Crystal; Symmetry; Case; Method; Remark; Result; measured
Li2TaNbO6; R3, #146; -; r2SCAN; -; calculated band gap 3.91 eV; -
Si2CGe; Pmn21; +1.5% biaxial strain in the (001) plane; PBEsol; -; "longest distance from C to its first shell of neighbours 1.996 Å; strain normal to the (001) plane -0.552 %"; -
SnSi3C4; P3m1, #156; +2% biaxial strain in the (0001) plane; GW (G0W0 from PBE); -; calculated smallest direct gap 3.400 eV; -
HfTi3O8; Cmmm; +1.5% biaxial strain in the (100) plane; r2SCAN; -; volume 11.2 Å³ per atom; -
W2Si3C5; I-4m2, #119; -; PET-OMAD-S (machine-learned potential); -; "elastic constant C44 23.43 GPa; Poisson's ratio (Hill average) 0.395; longitudinal speed of sound in a polycrystal 6.296 km/s; transverse speed of sound in a polycrystal 2.628 km/s; elastic Debye temperature 394.3 K"; -
c-boron arsenide; -; -1.6% biaxial strain in the (001) plane; PBE; -; calculated band gap 1.00 eV; unstrained BAs (zincblende, F-43m): band gap 1.82 eV
enargite Cu3AsS4; -; -; PET-MAD-S 1.6 (machine-learned potential); -; volume 18.1 Å³ per atom; volume 18.46 Å³/atom (diffraction)
CsSnClIBr; P4/mmm, #123; -2.4% uniaxial strain along [100]; r2SCAN; doubtful: the gap is so narrow that the bands may be inverted; electron effective mass 0.07 electron masses; -
MgCrPCl; R3m; -; LDA; -; magnetic moment 1.00 μB per atom; -
Ag9In5; P3m1, #156; -; vdW-DF-C09; -; density of states within about 0.4 eV of the Fermi level 0.343 states/eV per atom; -
Nb4TaVC2N4; Cm, #8; +2% uniaxial strain along [100], other dimensions held; r2SCAN; -; "density of states within about 0.4 eV of the Fermi level 0.484 states/eV per atom; energy relative to the unstrained cell 6.917 meV/atom; uniaxial stress, positive in tension 10.42 GPa"; -
EuSnN2; P3m1, #156; -; PBEsol; -; "mean Fermi velocity 0.879 10⁵ m/s; largest spin moment on one atom 6.330 μB"; -